{"formula": "AlPtU", "sg": "No. 189", "case": "(101̄0) face, 17.8 Å thick film", "xc": "PBEsol", "magnetic moment [μB per atom]": 0.71}
{"formula": "Np₂Se₅", "sg": "No. 137", "xc": "r2SCAN", "remark": "doubtful: the k-mesh, or the interpolation on it, may be too coarse", "magnetic moment [μB per atom]": 0.89}
{"formula": "RhCoF₆", "sg": "No. 148", "xc": "PBEsol", "magnetic moment [μB per atom]": 0.50}
{"formula": "RuU₂C₂", "sg": "No. 139", "case": "(001) face, 18.5 Å thick film", "xc": "PBEsol+SOC", "magnetic moment [μB per atom]": 0.20}
{"formula": "Sn₂FeY₆", "sg": "No. 189", "case": "(101̄0) face, 13.9 Å thick film", "xc": "r2SCAN", "magnetic moment [μB per atom]": 0.11}
{"formula": "FeMnTi₂", "sg": "No. 225", "case": "(110) face, 4.1 Å thick film", "xc": "r2SCAN", "remark": "doubtful", "magnetic moment [μB per atom]": 0.64}
{"formula": "VTiO₃", "sg": "No. 11", "case": "(010) face, 10.1 Å thick film", "xc": "r2SCAN", "remark": "doubtful", "magnetic moment [μB per atom]": 0.14}
{"formula": "PtUGe", "sg": "No. 44", "xc": "PBEsol", "magnetic moment [μB per atom]": 0.62}
{"formula": "Co3Cu2", "sg": "R-3m", "case": "(10-11) surface, 8.5 Å film", "xc": "optB88-vdW", "magnetic moment [μB per atom]": 0.99}
{"formula": "Ru₂Cr", "sg": "No. 12", "case": "(001) face, 12.0 Å thick film", "xc": "r2SCAN", "remark": "doubtful", "magnetic moment [μB per atom]": 0.55}
{"formula": "SnTiZr", "case": "slab cut parallel to the (001) plane, slab thickness of about 8 Å, indexed in the ordered cell, Sn atoms nearest the surface replaced with Ga", "xc": "HSE12", "magnetic moment [μB per atom]": 0.51}
{"formula": "MnAg₃F₇", "case": "slab cut parallel to the (010) plane, slab thickness of about 11 Å, indexed in the ordered cell, Ag atoms nearest the surface replaced with Na", "xc": "HSE06", "magnetic moment [μB per atom]": 0.27}
{"formula": "V₂FeBaAg₂O₈", "sg": "No. 164", "xc": "r2SCAN", "magnetic moment [μB per atom]": 0.29}
{"formula": "NiMnLa₂O₆", "sg": "No. 14", "xc": "PBEsol+U", "magnetic moment [μB per atom]": 0.50, "experimental value": "saturation moment per atom 0.42 μB (polycrystal, magnetization at 5 K)"}
{"formula": "VMg₂I₆", "sg": "No. 162", "case": "ultrathin sheet, 2-layer slab", "xc": "rVV10", "magnetic moment [μB per atom]": 0.33}
{"formula": "Ag₂EuSi₂", "sg": "No. 69", "xc": "TASK", "magnetic moment [μB per atom]": 1.36}
{"formula": "NpOSe", "sg": "P4/nmm", "case": "(100) surface, 7.6 Å film", "xc": "SOGGA", "magnetic moment [μB per atom]": 1.00}
{"formula": "RhCa₂F₈", "sg": "No. 12", "case": "(001) face, 12.7 Å thick film", "xc": "HSE12s", "magnetic moment [μB per atom]": 0.09}
{"formula": "Co₂CeGe₂", "sg": "No. 139", "case": "(100) face, 8.0 Å thick film", "xc": "PBEsol+SOC", "magnetic moment [μB per atom]": 0.04}
{"formula": "FeMnB₂", "sg": "No. 38", "case": "(010) face, 5.8 Å thick film", "xc": "HSE06", "magnetic moment [μB per atom]": 1.42}
{"formula": "TaTiO₄", "sg": "No. 13", "case": "(010) face, 5.6 Å thick film", "xc": "HSE06", "magnetic moment [μB per atom]": 0.17}
{"formula": "BiMnO₄", "sg": "No. 141", "case": "(110) face, 10.2 Å thick film", "xc": "HSE06", "magnetic moment [μB per atom]": 0.33}
{"formula": "GaEu", "sg": "No. 12", "case": "(001) face, 5.2 Å thick film", "xc": "HISS", "magnetic moment [μB per atom]": 3.69}
{"formula": "HfCrP", "case": "(001) film, about 8 Å thick, with Fe for the outermost Hf", "xc": "mBEEF", "remark": "doubtful", "magnetic moment [μB per atom]": 0.66}
{"formula": "D03 Fe₃Ge", "case": "(110) face, 4.0 Å thick film", "xc": "MGGAC", "magnetic moment [μB per atom]": 2.23}
{"formula": "Ni₂PtPdCo₂Fe₆", "sg": "No. 8", "xc": "AM05", "magnetic moment [μB per atom]": 1.71}
{"formula": "B1 NpS", "xc": "r2SCAN", "magnetic moment [μB per atom]": 2.09}
{"formula": "Ni₂MnPt₆Fe₃", "sg": "No. 12", "xc": "HSE06", "remark": "not the ground state", "magnetic moment [μB per atom]": 1.63}
{"formula": "RuNiLa₂O₆", "sg": "No. 14", "case": "(010) face, 11.3 Å thick film", "xc": "HSE06", "magnetic moment [μB per atom]": 0.40}
{"formula": "CoLaPO", "sg": "No. 129", "case": "(100) face, 7.8 Å thick film", "xc": "PBEsol", "magnetic moment [μB per atom]": 0.00}
{"formula": "fergusonite NbGdO₄", "case": "(110) face, 4.8 Å thick film", "xc": "HSE06", "magnetic moment [μB per atom]": 1.17}
{"formula": "Co4PtNi8", "sg": "C2/m", "case": "(100) surface, 11.7 Å film", "xc": "HSE06", "magnetic moment [μB per atom]": 1.16}